Simulation summary

* CoTiGeSi3 (C2, no. 5): PBEsol theoretical E_gap 0.00 eV
* NiCoRuSi6 (P3m1, no. 156): PET-OMat-S (machine-learned potential) E_f -0.37 eV atom⁻¹
* Sc2InGaO6 (P-6m2): rSCAN m_e* 0.43 m₀
* NiCo5HfGe6 (Cmm2, no. 35), +2.25% [100] uniaxial strain: SevenNet-l3i5 (machine-learned potential) volume 13.4 Å^3/atom
* Ge2CO6 (C222, no. 21): r2SCAN+D3(BJ)-ATM m_e* 0.48 m₀
* Li2TaNbO6 (R3), +1.5% uniaxial strain along [1-100]: PBEsol hole effective mass (harmonic mean over directions) 2.056 m₀, energy difference ΔE with respect to the unstrained lattice 1.146 meV per atom, longitudinal stress in uniaxial tension (+) or compression (−) 2.722 GPa
* Ga3AlAs4 (Amm2), at 8 GPa: HSE03 theoretical E_g^dir 1.796 eV; vs measured: Ga0.75Al0.25As (alloy, F-43m): band gap = 1.81 eV (film, 300 K, direct, reflectivity)
* Al5Cu2Ag2Rh (Cm, no. 8), shear strain of +3% between the [001] and [010] directions: SevenNet-l3i5 (machine-learned potential) energy difference ΔE with respect to the unstrained lattice 0.873 meV per atom, shearing stress (τ) 0.573 GPa
* Sn7Ge (P-43m, no. 215), -1.5% isotropic strain within the (110) plane: LDA average DOS within approximately ±0.2 eV of the Fermi level 0.042 states/eV per atom, energy difference ΔE with respect to the unstrained lattice 4.440 meV per atom, mean in-plane stress σ_∥ (positive = tensile) -1.549 GPa
* SnGeN2 (I-42d, no. 122), external pressure of 16 GPa: PBEsol volume 12.5 Å^3/atom
* AlTaHfC (P6_3mc, no. 186): PET-OMAD-S (machine-learned potential) energy per atom referenced to the P-3m1-ordered phase with 0% unlike pairs -18.27 meV per atom
* Pb2HfNbO6 (P4/mmm), -0.75% biaxial strain in the (001) plane: PET-MAD-S 1.6 (machine-learned potential) energy difference ΔE with respect to the unstrained lattice 1.810 meV per atom, mean in-plane stress σ_∥ (positive = tensile) -2.865 GPa
* Zr2LaNaO6 (Imm2, no. 44), +1.2% isotropic strain within the (001) plane: SevenNet-0 (machine-learned potential) volume 14.1 Å^3/atom
* Ga2Fe6C (P4/mmm, no. 123), -1.2% isotropic strain within the (100) plane: LDA magnetic moment per atom 1.11 μB per atom
* rock salt CdO: r2SCAN+D3(BJ) volume 13.0 Å^3/atom; vs measured: volume = 12.95 Å³/atom (diffraction)
* NbTiN2 (P-6m2, no. 187): PET-OMAD-S (machine-learned potential) compression modulus 275 GPa
* GaS (P6_3/mmc, no. 194), initially NiAs-type: PBE+D3(BJ) average DOS within approximately ±0.2 eV of the Fermi level 0.300 states/eV per atom, mean Fermi speed 7.489 10⁵ m/s, relative energy vs. the P63/mmc polymorph 243.3 meV per atom
* Sc3Al2N5 (R-3m), -1.2% biaxial strain in the (0001) plane: PBEsol energy difference ΔE with respect to the unstrained lattice 5.279 meV per atom, mean in-plane stress σ_∥ (positive = tensile) -6.931 GPa
* NbRb3O8 (I-42m, no. 121), ε_biax = -1.5% in the (100) plane, all other strains zero: PBE m_e* 2.24 m₀
* Pd2As (Cmc21), -0.75% biaxial strain in the (001) plane: r2SCAN longest As–X distance (X = first-shell neighbor) 2.878 Å, ε_zz (z normal to the (001) plane) 0.738 %
* Al5CuMoTa (P4/mmm, no. 123), -1% isotropic strain within the (001) plane: PBEsol volume 14.7 Å^3/atom
* TiHfN2 (P4/mmm, no. 123), external pressure of 4 GPa: PBEsol volume 10.3 Å^3/atom
* ScTaCl8 (P2), -1% biaxial strain in the (001) plane: optB88-vdW energy difference ΔE with respect to the unstrained lattice 0.738 meV per atom, mean in-plane stress σ_∥ (positive = tensile) -0.470 GPa
* BiSb3Te6, atomically thin sheet, both in-plane lattice constants changed by +2%: PBEsol (remark: doubtful: the k-points may have missed a band edge, or a crossing of bands) ionization potential 5.17 eV